Computed values

## CoNi₂Si₆ (No. 164)
PET-OMat-S (machine-learned potential) results
volume: 13.1 Å³ per atom

## PbCdSnTe₃ (No. 156)
r²SCAN results
volume: 31.7 Å³ per atom

## Pb3SSe2 (Immm)
MACE-MPA-0 (machine-learned potential) results
volume: 29.2 Å³ per atom

## α-calcium hydride
PBEsol results
volume: 11.4 Å³ per atom
observed: volume = 12.25 Å³/atom (150 K, diffraction)

## CsKAg₄Cl₄IBr (No. 6)
PET-OMat-S+D3(BJ) (machine-learned potential) results
remark: doubtful: it relaxed to a cell whose proportions differ from the given one's by over 8%
volume: 29.3 Å³ per atom

## yttrium orthoaluminate (YAlO₃) (No. 167)
PW91 results
volume: 10.3 Å³ per atom
observed: YAlO3 (P63/mmc): volume = 12.34 Å³/atom (diffraction)

## thortveitite-type manganese pyrophosphate
PBE results
volume: 11.9 Å³ per atom
observed: volume = 11.45 Å³/atom (diffraction)

## ScGaBi₂O₆ (No. 146)
PBE results
volume: 13.4 Å³ per atom

## InGaSSe (No. 186)
LDA results
volume: 24.2 Å³ per atom

## Ta₂VW₃ (No. 65)
PET-MAD-S 1.6 (machine-learned potential) results
volume: 16.2 Å³ per atom

## ScInN2 (P4/mmm)
r²SCAN results
volume: 12.1 Å³ per atom

## LiMgFe4O8 (F-43m)
MACE-MPA-0 (machine-learned potential) results
remark: not the ground state
volume: 11.3 Å³ per atom

## ordered PtGe₀.₅Si₀.₅ (No. 11)
PET-OMAD-S (machine-learned potential) results
volume: 15.5 Å³ per atom

## BaGe3 (R-3m)
PET-OMAD-S (machine-learned potential) results
volume: 24.2 Å³ per atom

## SrSnP (No. 129)
PBEsol results
volume: 27.7 Å³ per atom

## MnP (Pnma)
SevenNet-l3i5 (machine-learned potential) results
volume: 11.9 Å³ per atom
observed: volume = 12.34 Å³/atom (diffraction)

## zirconium germanate (ZrGeO₄) (No. 31)
MACE-MPA-0 (machine-learned potential) results
volume: 18.8 Å³ per atom
observed: ZrGeO4 (I41/a): volume = 10.41 Å³/atom (diffraction)

## ordered Ta₀.₅Nb₀.₅P (No. 7)
PBEsol results
volume: 15.5 Å³ per atom

## beta-cristobalite silica (No. 122)
PBE+D4 results
volume: 13.8 Å³ per atom
observed: SiO2 (P3221): volume = 12.56 Å³/atom (diffraction)

## fluorite-type strontium chloride
PET-OMat-S (machine-learned potential) results
volume: 29.1 Å³ per atom
observed: volume = 28.30 Å³/atom (diffraction)

## Ir₃Pt (No. 59)
PBE results
volume: 14.7 Å³ per atom

## Ni₃In₂Bi₂ (No. 12)
r²SCAN results
volume: 19.2 Å³ per atom

## W₂MoSi₆ (No. 69)
PBE results
volume: 13.6 Å³ per atom

## NaLiAg₂Cl₄ (No. 25)
PET-MAD-S 1.6 (machine-learned potential) results
volume: 20.7 Å³ per atom